DFT results

formula; space group; case; theory; result; experiment
MnFeGe; P63/mmc; at 3 GPa; MACE-MPA-0 (machine-learned potential); average volume per atom 12.1 Å³/atom; -
Bi₃Cd₄Cs; P4/mmm; -; r²SCAN+D4; near-Fermi-level density of states (DOS, window half-width ≈ 0.2 eV) 0.110 states/eV per atom; -
C₇H₅IO₂; P2₁; at 4.5 GPa; rVV10; lowest optical phonon frequency at Γ (imaginary shown as negative) 42.90 cm^-1; -
LuAlLa₂O₆; Pm; -; HSE06@PBE; calculated minimum vertical band gap 5.165 eV; -
Sn₄AlCu₃Ca₂; P-4m2; -; PET-OMat-S (machine-learned potential); average volume per atom 22.1 Å³/atom; -
BiCu₃Te₄; C2/m; -; PBEsol; average volume per atom 23.8 Å³/atom; -
L12 SnNi₃; -; -; BLYP; "near-Fermi-level density of states (DOS, window half-width ≈ 0.2 eV) 0.674 states/eV per atom; mean Fermi velocity ⟨v_F⟩ 1.499 10⁵ m/s"; -
B₃AlP₃As; Pmm2; -; PET-MAD-S 1.6 (machine-learned potential); incompressibility 131 GPa; -
TaWO5; C2/c; -; LAK; near-Fermi-level density of states (DOS, window half-width ≈ 0.4 eV) 0.292 states/eV per atom; -
Ag8Ni; I4/mmm; +1.5% biaxial strain in the (001) plane; r²SCAN+rVV10; "near-Fermi-level density of states (DOS, window half-width ≈ 0.2 eV) 0.309 states/eV per atom; energy relative to the unstrained structure 1.763 meV/atom; half-trace of the in-plane stress tensor (compression negative) 1.126 GPa"; -
Cu₂NiTaTi; P4/nmm; -2.4% biaxial strain in the (110) plane; mTASK; near-Fermi-level density of states (DOS, window half-width ≈ 0.2 eV) 0.502 states/eV per atom; -
AgScSe₂; P-3m1; +2.25% biaxial strain in the (10-10) plane, other dimensions held; PBEsol; calculated band-gap energy 0.47 eV; -
C₁₆H₆Cl₂N₄; P2₁/c; at 1 GPa; LDA; average volume per atom 9.7 Å³/atom; C16H6Cl2N4 (P21/c) at ambient pressure: volume 11.69 Å³/atom (296 K, diffraction)
SnNbS₂Se₂; P-3m1; -; rev-vdW-DF2; enthalpy of formation -0.66 eV/atom; -
PbPt₆Ta; Cmmm; P4/mmm order; PBEsol; near-Fermi-level density of states (DOS, window half-width ≈ 0.4 eV) 0.557 states/eV per atom; -
InFe₂Zr₂; P4/mbm; -; AM05; magnetization M 0.53 Bohr magnetons per atom; -